- ZrNiAl-type AlPdY: GGA-PBE formation energy per atom -0.87 eV atom⁻¹
- TiAl4 (C2/m): r2SCAN+rVV10 DOS within ~0.2 eV of E_F 0.441 states/eV per atom
- 2H-WSSe (P63mc), sheet, 1 layer: PBE+D3(BJ) (remark: doubtful) electron band mass 0.69 m₀
- Se4TaW (No. 187), neutral selenium-on-tungsten antisite defect (Se_W), 24-site supercell, all Δμ = 0 relative to the elemental phases: rev-vdW-DF2 energy of formation 4.10 eV
- WS2, neutral S vacancy in a sheet, 36-atom cell, W-rich: GGA-PBEsol (remark: doubtful: it includes the strain energy of another functional's geometry) energy of formation 1.98 eV
- scandium aluminate (No. 161), (11-20) facet, 10.2 Å thick film: GGA-PBEsol E_vac − E_VBM 6.68 eV
- GeIn2O7Si (No. 74): GGA-PBE formation energy per atom -1.84 eV atom⁻¹
- F4GaRb, (100)-cut slab, around 7 Å in thickness, indices relative to the ordered structure's axes, outermost F exchanged for Cl: GGA-PBE E_vac − E_VBM 8.01 eV
- AlClCuN (No. 156), (11-20) facet, 8.1 Å thick film: PBE+D3 theoretical minimum direct energy gap 1.404 eV
- Li2NbO6Ta (No. 146), tungsten-on-niobium substitution (W_Nb), substitution level 1/4: GGA-PBEsol (remark: doubtful) total spin moment per cell 0.332 Bohr magnetons, maximum spin magnetic moment on a single atom 0.164 Bohr magnetons
- GeO4Sn (No. 14), neutral vacancy on the tin sublattice (V_Sn), 36-site supercell, all Δμ = 0 relative to the elemental phases: r²SCAN (remark: doubtful: it includes the strain energy of another functional's geometry) energy of formation 12.14 eV
- germanium diselenide, aluminum-on-germanium substitution (Al_Ge) in a sheet, 8.33% Al-doped: GGA-PBE WF 4.99 eV
- ReSTe (F-43m): GGA-PBEsol formation energy per atom -0.43 eV atom⁻¹
- spinel Fe2GeO4: GGA-PBE DOS within ~0.4 eV of E_F 0.480 states/eV per atom, spin polarisation of the electronic states near the Fermi level -98.49 %, maximum spin magnetic moment on a single atom 3.436 Bohr magnetons [lab value: ordered moment 4.05 μB (for Fe, the largest amplitude of a modulated moment, at 1.8 K, by neutron diffraction, on a powder)]
- Ca4Hf3ZrS12 (Pm): GGA-PBEsol average volume per atom 20.8 Å^3/atom
- CoAuSi2 (Pmn21), (010) surface, 11.0 Å film: SevenNet-0 (machine-learned potential) surface energy 0.71 J/m^2
- In3PAsSb (Cm), (010) surface, 8.9 Å film: HSE theoretical minimum direct energy gap 1.629 eV
- CaO8Ta2Zr (No. 5), molybdenum-on-tantalum substitution (Mo_Ta) (site 2 of 2), substitution level 1/4: GGA-PBEsol unit-cell edge length a 6.826 Å, lattice constant b 10.70 Å, lattice constant c 5.000 Å, mean distance between the dopant and its 4 nearest neighbours 1.877 Å, relative change in volume per atom -0.266 %
- Ga4SSeTe2 (No. 6), freestanding sheet, 2-layer: PBE+D3(BJ) theoretical minimum direct energy gap 1.091 eV
- GaSn (No. 119): LDA DOS within ~0.4 eV of E_F 0.507 states/eV per atom
- AlGaLa2O6 (No. 87), (100) facet, 8.1 Å thick film: GGA-PBEsol mean nearest-neighbor separation 1.973 Å, height difference between the highest and lowest nuclei in the film 7.425 Å, smallest interatomic separation 1.817 Å
- Bi2SeTe2 (No. 160), freestanding sheet, 2-layer: RPBE+D3 (remark: doubtful) CBM depth below vacuum 4.22 eV
- cubic gallium arsenide: GGA-PBE (remark: doubtful: the k-mesh, or the interpolation on it, may be too coarse) Hill shear modulus 35.45 GPa, isotropic Young's modulus in the Voigt–Reuss–Hill (VRH) scheme 86.54 GPa, C11 87.39 GPa, C12 33.72 GPa, C44 42.72 GPa, Hill-averaged Poisson ratio 0.221 [lab value: shear modulus 46.6 GPa, Young's modulus 117 GPa, C11 118.8 GPa (single crystal, 300 K), C12 53.72 GPa (zincblende, single crystal, 298 K, adiabatic), C44 59.4 GPa (at room temperature, on a single crystal), Poisson's ratio 0.24]
- GaTa4Se8 (F-43m), neutral Se vacancy (3-fold site), 26-atom cell: GGA-PBEsol DOS within ~0.4 eV of E_F 0.361 states/eV per atom